First-principles data

Al₂BiGa₅O₁₂ [R3] | vdW-DF | mean electron mass 0.47 m_e
Pb2HfZrO6 [P4/mmm], on the lattice of Pb2HfTiO6 | PBE | hole mass (harmonic mean over directions) 0.414 m_e
Ga₃InS₄ [P3m1], -1% (0001) biaxial strain | vdW-DF-cx | hole mass (harmonic mean over directions) 0.440 m_e
HfO₄Sn [Cmmm], [010]–[001] shear strain: +3% | PET-OMat-S (machine-learned potential) (remark: without LO-TO splitting) | top optical phonon 736 cm-1
Au₂DyNi₉ [P6₃/mmc] | PBE | volume 13.2 Å³/atom
AlAsInSb [Pmm2], -0.5% (001) biaxial strain | PBE | volume 29.3 Å³/atom
Al₂Bi₃In [P3m1], at the lattice parameters of InAl₂Sb₃ | rVV10 | mean distance to the nearest neighbour 3.056 Å | mean distance from the Bi site to its first shell of neighbours 3.381 Å
CuCo2AuSn2 [P-3m1] | LDA | density of states within about 0.2 eV of the Fermi level 0.739 states/eV per atom
AsBrCdHg [R3m], uniaxial [0001] strain of -3.6% | HSEsol | calculated band gap 0.00 eV
Hg2AsCl [P3m1] | SevenNet-0 (machine-learned potential) | volume 27.5 Å³/atom
BaCd2P2 [P-3m1], +1.6% biaxial strain in the (0001) plane, other dimensions held | GLLB-SC | calculated band gap 1.18 eV; vs expt.: unstrained BaCd2P2 (P-3m1): band gap = 1.46 eV (powder, photoluminescence)
O₆Pb₂ScV [Amm2], at the lattice parameters of Pb₂ScNbO₆ | PBEsol | mean distance to the nearest neighbour 1.951 Å | mean distance from the V site to its 4 nearest neighbours 1.771 Å